DFT results

| Crystal | Symmetry | System | Method | Remark | Result | lab value |
|---|---|---|---|---|---|---|
| CaCu5 | P6/mmm | - | PBEsol | - | ab-plane electron-phonon resistivity at room temperature 7.153 μΩ-cm; c-axis electron-phonon resistivity at room temperature 3.979 μΩ-cm; EPC constant λ 0.200; mean free path le of conduction electrons at room temperature 17.06 nm | - |
| ZrWAlC | P63mc | constrained to the NbWAlC lattice | PBEsol | - | ab-plane electron-phonon resistivity at room temperature 20.74 μΩ-cm; c-axis electron-phonon resistivity at room temperature 104.5 μΩ-cm; EPC constant λ 0.429; mean free path le of conduction electrons at room temperature 6.540 nm | - |
| LaNi2Si2 | I4/mmm | - | PBEsol | - | ab-plane electron-phonon resistivity at room temperature 32.45 μΩ-cm; c-axis electron-phonon resistivity at room temperature 18.20 μΩ-cm; EPC constant λ 0.455; mean free path le of conduction electrons at room temperature 5.398 nm | - |
| 4H hexagonal Ag | - | initial space group P63/mmc | r2SCAN | - | ab-plane electron-phonon resistivity at room temperature 1.997 μΩ-cm; c-axis electron-phonon resistivity at room temperature 1.877 μΩ-cm; EPC constant λ 0.151; mean free path le of conduction electrons at room temperature 45.38 nm | Ag (Fm-3m): resistivity = 1.587 μΩ cm (polycrystal, 293 K, handbook value), electron–phonon coupling constant = 0.11 (tunnelling); Ag (cubic, Fm-3m): resistivity = 1.59 μΩ cm (293 K) |
| NbMoSiC | P-6m2 | constrained to the NbMoAlC lattice | PBEsol | - | ab-plane electron-phonon resistivity at room temperature 48.37 μΩ-cm; c-axis electron-phonon resistivity at room temperature 117.7 μΩ-cm; EPC constant λ 1.296; mean free path le of conduction electrons at room temperature 1.752 nm | - |
| B2 MgLa | Pm-3m | +2% uniaxial deformation along [001], cell otherwise fixed | r2SCAN | - | ab-plane electron-phonon resistivity at room temperature 65.79 μΩ-cm; c-axis electron-phonon resistivity at room temperature 61.83 μΩ-cm; EPC constant λ 0.645; mean free path le of conduction electrons at room temperature 2.805 nm | - |
| NiCuGa | P3m1 | constrained to the NiCuAl lattice | PBEsol | - | ab-plane electron-phonon resistivity at room temperature 9.466 μΩ-cm; c-axis electron-phonon resistivity at room temperature 7.518 μΩ-cm; EPC constant λ 0.252; mean free path le of conduction electrons at room temperature 10.54 nm | - |
| D022 TiAl3 | I4/mmm | - | PBEsol | - | ab-plane electron-phonon resistivity at room temperature 9.730 μΩ-cm; c-axis electron-phonon resistivity at room temperature 10.49 μΩ-cm; EPC constant λ 0.161; mean free path le of conduction electrons at room temperature 15.33 nm | TiAl3 (I4/mmm): resistivity = 20 μΩ cm (film, approximate value) |
| TaHfC2 | P-3m1 | constrained to the TaNbC2 lattice | PBEsol | - | ab-plane electron-phonon resistivity at room temperature 28.22 μΩ-cm; c-axis electron-phonon resistivity at room temperature 24.41 μΩ-cm; EPC constant λ 0.657; mean free path le of conduction electrons at room temperature 5.101 nm | - |
| IrO2 | P42/mnm | -2.4% equibiaxial strain in (001) | PBEsol | - | ab-plane electron-phonon resistivity at room temperature 6.348 μΩ-cm; c-axis electron-phonon resistivity at room temperature 9.661 μΩ-cm; EPC constant λ 0.151; mean free path le of conduction electrons at room temperature 17.90 nm | unstrained IrO2 (rutile, P42/mnm): resistivity = 28 μΩ cm (single crystal, in the basal plane, 300 K, resistivity), resistivity = 49 μΩ cm (single crystal, along c, 300 K, resistivity) |
| ZrIr3 | P63/mmc | - | PBEsol | - | ab-plane electron-phonon resistivity at room temperature 19.16 μΩ-cm; c-axis electron-phonon resistivity at room temperature 17.97 μΩ-cm; EPC constant λ 0.490; mean free path le of conduction electrons at room temperature 6.590 nm | - |
| TaTiC2 | P4/mmm | (1+1) SL | r2SCAN | - | ab-plane electron-phonon resistivity at room temperature 15.61 μΩ-cm; c-axis electron-phonon resistivity at room temperature 14.65 μΩ-cm; EPC constant λ 0.528; mean free path le of conduction electrons at room temperature 6.429 nm | - |
| stumpflite (PtSb) | - | - | PBEsol | - | ab-plane electron-phonon resistivity at room temperature 15.66 μΩ-cm; c-axis electron-phonon resistivity at room temperature 20.64 μΩ-cm; EPC constant λ 0.615; mean free path le of conduction electrons at room temperature 6.695 nm | - |
| NbC | P63/mmc | - | PBEsol | - | ab-plane electron-phonon resistivity at room temperature 50.57 μΩ-cm; c-axis electron-phonon resistivity at room temperature 19.00 μΩ-cm; EPC constant λ 0.946; mean free path le of conduction electrons at room temperature 3.418 nm | NbC (Fm-3m): resistivity = 19 μΩ cm; NbC (cubic (A1), Fm-3m): resistivity = 35 μΩ cm; NbC (rock salt, Fm-3m): electron–phonon coupling constant = 0.6 (powder, by McMillan's formula, specific heat and Tc with McMillan formula) |
| Y2C | R-3m | -1% biaxial strain in the (0001) plane | PBEsol | - | ab-plane electron-phonon resistivity at room temperature 36.12 μΩ-cm; c-axis electron-phonon resistivity at room temperature 91.82 μΩ-cm; EPC constant λ 0.287; mean free path le of conduction electrons at room temperature 4.489 nm | unstrained Y2C (R-3m): resistivity = 446 μΩ cm (293 K) |
| AlB2-type ZrB2 | P6/mmm | - | r2SCAN | - | ab-plane electron-phonon resistivity at room temperature 4.854 μΩ-cm; c-axis electron-phonon resistivity at room temperature 5.952 μΩ-cm; EPC constant λ 0.126; mean free path le of conduction electrons at room temperature 47.29 nm | resistivity = 10 μΩ cm (AlB2-type hexagonal, ceramic, 300 K, four-probe ac resistivity), resistivity = 9.2 μΩ cm (AlB2 type, 293 K) |
| hcp Re | - | 10 GPa | r2SCAN | - | ab-plane electron-phonon resistivity at room temperature 14.43 μΩ-cm; c-axis electron-phonon resistivity at room temperature 10.30 μΩ-cm; EPC constant λ 0.738; mean free path le of conduction electrons at room temperature 5.529 nm | Re (P63/mmc) at ambient pressure: electron–phonon coupling constant = 0.46 (by McMillan's formula); Re (hcp, P63/mmc) at ambient pressure: resistivity = 21.02 μΩ cm (single crystal, in the basal plane, 300 K), resistivity = 17.63 μΩ cm (single crystal, along c, 300 K) |
| δ-Al3Ni2 | - | 6 GPa | PBEsol | - | ab-plane electron-phonon resistivity at room temperature 4.225 μΩ-cm; c-axis electron-phonon resistivity at room temperature 5.904 μΩ-cm; EPC constant λ 0.129; mean free path le of conduction electrons at room temperature 30.91 nm | - |
| beta-Sn | I41/amd | - | PBEsol | - | ab-plane electron-phonon resistivity at room temperature 8.587 μΩ-cm; c-axis electron-phonon resistivity at room temperature 13.83 μΩ-cm; EPC constant λ 0.776; mean free path le of conduction electrons at room temperature 9.144 nm | resistivity = 9.9 μΩ cm (tetragonal, single crystal, in the basal plane, 293 K), resistivity = 13.3 μΩ cm (tetragonal, along c, 298 K), electron–phonon coupling constant = 0.72 (tunnelling) |
| CaNi2Si2 | I4/mmm | - | PBEsol | - | ab-plane electron-phonon resistivity at room temperature 13.19 μΩ-cm; c-axis electron-phonon resistivity at room temperature 11.69 μΩ-cm; EPC constant λ 0.316; mean free path le of conduction electrons at room temperature 8.187 nm | - |
| C15 HfW2 | - | -1% [111] uniaxial strain | PBEsol | - | ab-plane electron-phonon resistivity at room temperature 10.91 μΩ-cm; c-axis electron-phonon resistivity at room temperature 10.80 μΩ-cm; EPC constant λ 0.212; mean free path le of conduction electrons at room temperature 15.21 nm | - |
| MAX-phase Ti2CGe | - | - | PBEsol | - | ab-plane electron-phonon resistivity at room temperature 14.98 μΩ-cm; c-axis electron-phonon resistivity at room temperature 18.91 μΩ-cm; EPC constant λ 0.324; mean free path le of conduction electrons at room temperature 8.741 nm | resistivity = 30 μΩ cm (211 MAX phase, 300 K) |
| L12 YIn3 | - | +1.5% equibiaxial strain in (001) | PBEsol | - | ab-plane electron-phonon resistivity at room temperature 14.07 μΩ-cm; c-axis electron-phonon resistivity at room temperature 12.08 μΩ-cm; EPC constant λ 0.440; mean free path le of conduction electrons at room temperature 9.643 nm | unstrained YIn3 (Pm-3m): resistivity = 8 μΩ cm (single crystal, 295 K, four-wire resistance) |
| WTa2 | P-3m1 | - | PBEsol | - | ab-plane electron-phonon resistivity at room temperature 10.71 μΩ-cm; c-axis electron-phonon resistivity at room temperature 11.19 μΩ-cm; EPC constant λ 0.557; mean free path le of conduction electrons at room temperature 6.574 nm | - |
| AuIn2 | Fm-3m | -2% biaxial strain in the (001) plane | r2SCAN | - | ab-plane electron-phonon resistivity at room temperature 7.344 μΩ-cm; c-axis electron-phonon resistivity at room temperature 6.752 μΩ-cm; EPC constant λ 0.386; mean free path le of conduction electrons at room temperature 16.45 nm | unstrained AuIn2 (Fm-3m): resistivity = 6.3 μΩ cm (273 K), resistivity = 8 μΩ cm (295 K, quoted from Jan et al.) |
| HfWC | P3m1 | - | r2SCAN | doubtful | ab-plane electron-phonon resistivity at room temperature 90.30 μΩ-cm; c-axis electron-phonon resistivity at room temperature 89.31 μΩ-cm; EPC constant λ 0.203; mean free path le of conduction electrons at room temperature 6.816 nm | - |
| CsCl-type YZn | - | -1.5% [001] uniaxial strain | r2SCAN | - | ab-plane electron-phonon resistivity at room temperature 39.07 μΩ-cm; c-axis electron-phonon resistivity at room temperature 47.06 μΩ-cm; EPC constant λ 0.572; mean free path le of conduction electrons at room temperature 2.997 nm | unstrained YZn (β' (ordered beta-brass type), Pm-3m): resistivity = 30 μΩ cm (single crystal, 298 K, approximate value) |
| NbWGe4 | P4/mmm | - | PBEsol | - | ab-plane electron-phonon resistivity at room temperature 14.80 μΩ-cm; c-axis electron-phonon resistivity at room temperature 39.51 μΩ-cm; EPC constant λ 0.225; mean free path le of conduction electrons at room temperature 10.88 nm | - |
| LaRhSi3 | I4mm | constrained to the LaRhGe3 lattice | PBEsol | - | ab-plane electron-phonon resistivity at room temperature 36.41 μΩ-cm; c-axis electron-phonon resistivity at room temperature 38.88 μΩ-cm; EPC constant λ 0.521; mean free path le of conduction electrons at room temperature 5.560 nm | unstrained LaRhSi3 (BaNiSn3 type, I4mm): electron–phonon coupling constant = 0.5 (by McMillan's formula) |
| Ti2CS MAX phase | - | 10 GPa | PBEsol | - | ab-plane electron-phonon resistivity at room temperature 11.87 μΩ-cm; c-axis electron-phonon resistivity at room temperature 13.54 μΩ-cm; EPC constant λ 0.113; mean free path le of conduction electrons at room temperature 23.61 nm | Ti2CS (211 MAX phase, P63/mmc) at ambient pressure: resistivity = 52 μΩ cm (300 K); Ti2CS (MAX phase, P63/mmc) at ambient pressure: resistivity = 52 μΩ cm (300 K, residual resistivity ratio 2.3) |
| LaH | P63/mmc | - | r2SCAN | - | ab-plane electron-phonon resistivity at room temperature 51.86 μΩ-cm; c-axis electron-phonon resistivity at room temperature 44.60 μΩ-cm; mean free path le of conduction electrons at room temperature 4.439 nm | - |
| fluorite-type VH2 | - | -0.5% equibiaxial strain in (001) | PBEsol | - | ab-plane electron-phonon resistivity at room temperature 12.08 μΩ-cm; c-axis electron-phonon resistivity at room temperature 11.46 μΩ-cm; EPC constant λ 0.307; mean free path le of conduction electrons at room temperature 6.066 nm | - |